HSE06@PBE gives a free-standing 2D crystal of W2SSe3 (space group C2/m) (2 ML) a calculated band gap of 1.9 eV.
HSE06@PBE gives a (1 1 0)-oriented surface of orthorhombic tridymite (SiO2) (space group C222_1) (13.2 Å thick layer) a calculated band gap of 3.5 eV. In experiments on bulk SiO2 (quartz, P3121), the band gap is 9.0 eV (approximate).
DFT-PBEsol gives Mg3ZnO4 (space group Cmmm) a calculated band gap of 3.3 eV.
HSE06+D3(BJ)-ATM predicts that a (11-20)-oriented film of MgZnSe2 (t_film ≈ 8 Å, surface ∥ parent {110}_cubic) has a calculated band gap of 3.3 eV.
HSE06@PBE predicts that the (11-20) surface of GeSi3 (space group P3m1) (5.8 Å film, hydrogen-capped) has a calculated band gap of 2.8 eV.
HSE06@PBE gives a sheet of WSSe (space group P-3m1) (4 layers) a calculated band gap of 1.3 eV. In experiments on WSSe (P3m1), the optical gap is 1.84 eV (film, 1 layer, photoluminescence band centre).
HSE06@PBE predicts that a (1 0 0)-oriented surface of Ga2AlSb3 (space group Imm2) (4.4 Å thick layer) has a calculated band gap of 1.7 eV.
DFT-PBEsol predicts that V4Fe4BiAs3 (space group P-43m) has a calculated band gap of 0.2 eV.
HSE03 gives a (0 1 0)-oriented surface of In2GaAs2Sb (space group Imm2) (19.6 Å thick layer) a calculated band gap of 0.7 eV.
SCAN gives Cd3S2Se (space group Imm2) a calculated band gap of 1.2 eV.
DFT-PBE gives KAlMo2O8 (space group P-3m1) a calculated band gap of 3.9 eV.
HSE06@PBE gives a sheet of Ga2TeSe (space group Cm) (1 layer) a calculated band gap of 2.1 eV. Experimentally, GaTe0.5Se0.5 (alloy, monoclinic, C2/m) has a band gap of 1.8 eV (nanostructure, photoluminescence).
DFT (LDA) predicts that a (10-10)-oriented surface of CdS (space group P6_3/mmc) (9.9 Å thick layer) has a calculated band gap of 0.6 eV. Measurements on bulk CdS (P63mc) find a band gap of 2.42 eV.
PBE+D3(BJ) predicts that a free-standing 2D crystal of In4Ga2Se5S (space group Cm) (1 monolayer) has a calculated band gap of 1.7 eV.
HSE03 predicts that CuAu-ordered AlInAs2 has a calculated band gap of 1.1 eV.
HSE03 predicts that Sb4Se3Te3 (space group C2/m) has a calculated band gap of 0.0 eV. In the lab, Sb2Se1.5Te1.5 (alloy) shows an optical gap of 0.09 eV (optical properties).
GW (G0W0 from PBE) gives Al4AsPSb2 (space group Pm) a calculated band gap of 1.3 eV.
DFT-PBE gives a sheet of Zr8S12Te3Se a calculated band gap of 0.0 eV.
DFT-PBEsol predicts that HfZrN2 (space group Pmmn) has a calculated band gap of 0.0 eV.
PBE0@PBE predicts that Ga4AlAs5 (space group Cm) has a calculated band gap of 1.7 eV. As measured, Al0.2Ga0.8As (alloy, F-43m) has a band gap of 1.7 eV (film, host layers of quantum well solar cell).
HSE03 predicts that LaSiGeNbO8 (space group I-4m2) has a calculated band gap of 3.5 eV.
DFT-PBE gives a (0 1 0)-oriented surface of BiSbSeTe2 (space group Cm) (6.4 Å thick layer) a calculated band gap of 0.0 eV.
DFT-PBEsol gives WMoTe4 (space group C2/m) a calculated band gap of 0.7 eV.
PBEsol0 gives wurtzite AlAs a calculated band gap of 3.1 eV. In the lab, AlAs (F-43m) shows a band gap of 2.17 eV (300 K, indirect).